DFT results

[MACE-MPA-0 (machine-learned potential)] ZrZn2In (P4/mmm): bulk modulus B = 96 GPa
[DFT-PBEsol] Ti3Co2NiSi3 (Amm2): longest Ti–neighbour distance in the first coordination sphere = 3.104 Å
[mBJ] Bi2AlFeO6 (R3) (remark: not the ground state): electron band mass = 3.42 m_0
[GLLB-SC] ordered Mg0.75Zn0.25O (Pm-3m), ε_[111] = -1.2%, uniaxial: calculated band gap Eg = 4.3 eV
[PW91] HfSnO4 (Cmmm), -2.25% biaxial strain in the (001) plane, other dimensions held: calculated band gap Eg = 2.7 eV
[DFT-PBEsol] Cd3MgZn2O6 (P31m), ε_[11-20] = +0.5%, uniaxial: strain-induced change in total energy = 0.075 meV atom⁻¹, uniaxial normal stress (compression negative) = 0.377 GPa
[DFT-PBE] HfNiGe5 (P4/mmm): ΔEf = 0.0 eV/atom
[DFT-PBE] Na4CaTe2Cl2 (I4/mmm): electron band mass = 0.29 m_0
[DFT-PBEsol] VRuSi (F-43m): average volume per atom = 15 Å^3/atom
[DFT-r2SCAN] LaYO3 (P3m1), +3% uniaxial strain along [11-20]: calculated Eg (direct) = 4.901 eV
[vdW-DF-C09] NiTi2 (Fm-3m): average volume per atom = 16 Å^3/atom; vs experimental value: NiTi2 (Fd-3m): volume 15.11 Å³/atom (diffraction)
[DFT-r2SCAN] TlPbI3 (Pm-3m): Voigt–Reuss–Hill shear modulus = 6.55 GPa, polycrystalline Young's modulus (Hill) = 17.47 GPa, C11 = 43.67 GPa, C12 = 4.45 GPa, C44 = 2.46 GPa
[PET-OMAD-S (machine-learned potential)] ScTiGa2 (Pmm2): average volume per atom = 18 Å^3/atom
[DFT-PBEsol] PbTi2SiO8 (P3m1), pressurized to 1 GPa: lattice parameter a = 5.862 Å, lattice constant c = 9.655 Å, D_calc = 2.652 g/cm³, mean distance to the closest neighbouring atom = 1.734 Å, minimum first-shell distance around Si = 1.609 Å, longest Si–neighbour distance in the first coordination sphere = 1.626 Å
[HSE06@PBE] SnSi2Ge3 (Cc), biaxially strained by -0.75% in the (001) plane: calculated band gap Eg = 0.9 eV
[DFT-PBE] ordered W0.25Mo0.75O3 (Pm), +5.4% shear deformation between [100] and [001]: electron band mass = 0.90 m_0
[PBE+D3(BJ)] ZnSc2S4, nanosheet (remark: doubtful): DOS near EF (about ±0.2 eV) = 0.335 states/eV per atom
[rev-vdW-DF2] Hg6S3Se2Te (P3m1): ΔEf = -0.2 eV/atom
[LAK] Ta2W3Nb (Cmm2) (remark: doubtful: it includes the strain energy of another functional's geometry): ΔEf = 0.0 eV/atom
[DFT-PBE] CaAl2Si2 (P-3m1): ΔEf = -0.3 eV/atom
[SevenNet-l3i5+D3(BJ) (machine-learned potential)] ordered Mg0.25Cd0.75S0.5Se0.5 (Cm), biaxially strained by -3% in the (001) plane: strain-induced change in total energy = 7.442 meV atom⁻¹, direction-averaged in-plane stress σip (positive for tension) = -1.511 GPa
[DFT-r2SCAN] ordered Mg0.75Cd0.125Zn0.125O (P2/m), biaxially strained by +1.5% in the (010) plane: longest Cd–neighbour distance in the first coordination sphere = 2.293 Å, lattice strain Δd/d0 of the (010) planes = -0.775 %
[DFT-PBE] LaLuAl2O6 (R32), biaxially strained by +2% in the (0001) plane: lattice strain Δd/d0 of the (0001) planes = -0.913 %
[DFT-PBE] Ba6In5N (R-3c), biaxially strained by -1.2% in the (11-20) plane: lattice constant c = 44.14 Å, D_calc = 5.374 g/cm³, mean distance to the closest neighbouring atom = 2.905 Å, minimum first-shell distance around N = 2.765 Å, longest N–neighbour distance in the first coordination sphere = 2.795 Å, lattice strain Δd/d0 of the (11-20) planes = 1.129 %; vs experimental value: unstrained Ba6In5N (R-3c): a = 8.234, c = 44.12 Å (293 K, diffraction)